When CsAlS2 (C2/c, monoclinic) (-1.5% uniaxial strain along [010]) is calculated with LDA, the me* is 0.31 m_0.
When ordered RbKZnSi0.5Ge0.5 (Cm, monoclinic) is calculated with PBEsol, the V/N is 31.7 Å^3/atom.
We ran r2SCAN on WMoRuIr5 (Pmm2, orthorhombic) and found that its density of states N(E) averaged over approximately EF ± 0.2 eV is 0.602 states/eV per atom.
We ran r2SCAN on RhSn2 (Cmce, orthorhombic) (+1% uniaxial strain along [100]) and found that its lattice constant a is 12.43 Å, its b is 6.313 Å, its lattice constant c is 6.301 Å, its volumetric mass density is 9.143 g/cm^3, its nearest-neighbor distance averaged over all atoms is 2.764 Å and its minimum first-shell coordination distance d_min of Rh is 2.759 Å. In the lab, unstrained RhSn2 (CoGe2 type) shows a density of 9.39 g/cm³ (low-temperature form).
We ran PBEsol+D3(BJ) on Mg6SnAl (P4/mmm) (on the lattice of Mg6GaAl) and found that its density of states N(E) averaged over approximately EF ± 0.2 eV is 0.411 states/eV per atom.
We ran PBEsol on Ag4AuSnSb2 (P-4m2, tetragonal) and found that its density of states N(E) averaged over approximately EF ± 0.2 eV is 0.318 states/eV per atom.
When C3H6N8 (P-1) (at 1 GPa) is calculated with rVV10, the V/N is 8.1 Å^3/atom. Experimentally, C3H6N8 (P-1) at ambient pressure has a volume of 8.57 Å³/atom (150 K, diffraction).
When InBiV2O8 (I-4, tetragonal) is calculated with r2SCAN, the calculated direct band gap is 2.542 eV.
We ran MS-B86bl on Gd2NiAl4Si2 (I4/mmm) and found that its net magnetization is 1.60 μB/atom.
When TmCsTe2 (R-3m) is calculated with HSEsol, the maximum local spin moment is 1.982 μ_B.
When Co6VSi4 (P-6m2) is calculated with PET-OMat-S (machine-learned potential), the bulk elastic modulus is 211 GPa.
When ordered Hg0.8Zn0.2Te (R-3m, rhombohedral) is calculated with r2SCAN, the V/N is 27.4 Å^3/atom.
When Ir5Cu2Ni (R-3m, rhombohedral) is calculated with PBEsol, the V/N is 13.1 Å^3/atom.
When CaLaN (P4/nmm, tetragonal) (on the lattice of BaLaN) is calculated with r2SCAN, the nearest-neighbor distance averaged over all atoms is 2.986 Å and the average distance from the Ca site to its 9 nearest neighbors is 4.063 Å.
When C2N4O4Te3 (C2/c, monoclinic) (at 1.5 GPa) is calculated with HSE06+D3, the longest center-to-vertex distance in the C coordination polyhedron is 1.431 Å and the ΔV/V is -11.73 %.
We ran LDA on GaAl2P3 (Cc, monoclinic) (+1% uniaxial strain along [100]) and found that its E(ε) − E(0) is 0.786 meV/atom and its applied uniaxial stress (σ > 0 for tension) is 1.304 GPa.
When antiperovskite Ba3SnO (+1.5% uniaxial strain along [001]) is calculated with WC (remark: without LO-TO splitting), the maximum zone-center phonon frequency (no LO-TO splitting) is 190 cm^-1.
We ran HSE06+D3(BJ) on C6H2B2Cl2O4 (P-1) (at 4 GPa) and found that its V/N is 10.7 Å^3/atom. As measured, C6H2B2Cl2O4 (P-1) at ambient pressure has a volume of 13.04 Å³/atom (100 K, diffraction).
We ran GW (G0W0@r²SCAN) on HfO2 (Pbcn, orthorhombic) (-0.75% uniaxial strain along [001]) and found that its calculated E_gap is 6.82 eV. In the lab, unstrained HfO2 (phase not stated) shows a band gap of 5.8 eV (approximate).
When SiSb4Te7 (P-3m1, trigonal) is calculated with rev-vdW-DF2, the heat of formation is -0.08 eV atom⁻¹.
We ran PBEsol on Heusler TiCo2Sn (Fm-3m) and found that its V/N is 13.5 Å^3/atom. As measured, it has a volume of 14.02 Å³/atom (diffraction).
We ran HSE06 on ordered Zr1.5Ti0.5CPb (P3m1, trigonal) and found that its bulk elastic modulus is 133 GPa.
When Al3Mo2Cu (P4/mmm, tetragonal) (-2% biaxial strain in the (001) plane) is calculated with r²SCAN+D3(BJ)-ATM (remark: doubtful), the E(ε) − E(0) is 9.429 meV/atom.
When K5AuAs2 (R-3m) is calculated with PBEsol, the Voigt–Reuss–Hill shear modulus is 8.14 GPa, the VRH-averaged elastic modulus E is 21.50 GPa, the elastic stiffness constant C11 is 35.89 GPa, the elastic stiffness constant C12 is 17.37 GPa and the elastic stiffness constant C13 is 5.73 GPa.